rock-salt HfN [Fm-3m] was studied in GGA-PBE, where its volume equals 11.5 Å³/atom. Experimentally, it has a volume of 11.53 Å³/atom (diffraction). zinc-blende GaBi [F-43m] was studied in MACE-MPA-0 (machine-learned potential), where its volume equals 32.5 Å³/atom. Within GGA-PBEsol, W2ReO9 [P-3m1] is found to have a volume of 13.7 Å³/atom. PbSeSnTe [P4/mmm] was studied in GGA-PBE, where its volume equals 31.9 Å³/atom.